Simulation summary

Calculations on Ta2Ti2Ru (I4/mmm) with DFT (r2SCAN) yield a computed band gap of 0.00 eV.
Calculations on WH (P6₃/mmc) (-4.5% (0001) biaxial strain) with hybrid DFT (HSE06) yield a computed band gap of 0.00 eV.
With SG4, we obtain for SnSiO₄ (Pmmm) a computed band gap of 1.73 eV.
When Ga0.2In0.8N (alloy, P63mc) is measured, the band gap is 0.98 eV (film, 10 K, photoluminescence). With TM, we obtain for In₄GaN₅ (I4̄m2) a computed band gap of 0.00 eV.
With DFT-PBEsol, we obtain for Ni2Ga2Al (P-3m1) (-0.5% biaxial strain in the (0001) plane) a computed band gap of 0.00 eV.
With hybrid DFT (HSE06), we obtain for GaAl3P2Bi2 (R3m) (+1.5% biaxial strain in the (0001) plane, other dimensions held) a computed band gap of 0.00 eV.
With DFT (LDA), we obtain for ZnMg₃O₄ (I4̄2m) a computed band gap of 2.87 eV.
Calculations on HgCuLiSiS₄ (I4̄) with DFT (r2SCAN) yield a computed band gap of 1.18 eV.
Calculations on Mg4SeTe3 (I-42m) (+1.6% biaxial strain in the (001) plane, other dimensions held) with DD-RSH-CAM+SOC yield a computed band gap of 3.30 eV.
Calculations on Ru3Zn (P4/mmm) with hybrid DFT (HSE06) yield a computed band gap of 0.00 eV.
With hybrid DFT (HSE06), we obtain for TlK₂Cl₃ (Immm) a computed band gap of 4.91 eV.
Calculations on W₂Ta₃N₅ (P6̄m2) with DFT-PBEsol yield a computed band gap of 0.00 eV.
As measured, Mg0.5Zn0.5O (alloy) has a band gap of 4.5 eV (film, metastable solid solution). Calculations on MgZnO2 (P4/mmm) (+0.5% uniaxial strain along [110]) with GW (G₀W₀@r2SCAN) yield a computed band gap of 3.87 eV.
With AM05, we obtain for CrAu₂O₂ (P3̄m1) (+0.5% (0001) biaxial strain) a computed band gap of 0.00 eV.
With DFT (r2SCAN), we obtain for AlGa₃P₃As (Amm2) a computed band gap of 1.68 eV.
With MS1, we obtain for In₂WPO₈ (Cmmm) a computed band gap of 0.00 eV.
Calculations on EuAg4Sb2 (R-3m) with hybrid DFT (HSE06) yield a computed band gap of 0.00 eV.
With hybrid DFT (HSE06), we obtain for Al₄HgSb₄S (R3m) a computed band gap of 1.02 eV.
Calculations on AuAg₂RbS₂ (C2/m) with DD-RSH-CAM+SOC yield a computed band gap of 3.23 eV.
Experimentally, GaAgO2 (R-3m) has a band gap of 2.38 eV (α, delafossite). Calculations on alpha-GaAgO₂ (R3̄m) with WC yield a computed band gap of 0.58 eV.
Calculations on AlGa₃Sb₃N (Pmm2) with DFT (r2SCAN) yield a computed band gap of 0.00 eV.
Calculations on AlWNbTi (P4mm) (at 7.5 GPa) with DFT (LDA) yield a computed band gap of 0.00 eV.
Calculations on TaCs₃O₂S₂ (Imm2) (at 1 GPa) with DSH yield a computed band gap of 5.71 eV.
With hybrid DFT (HSE06), we obtain for InGa2Sb3 (I-4m2) a computed band gap of 0.48 eV.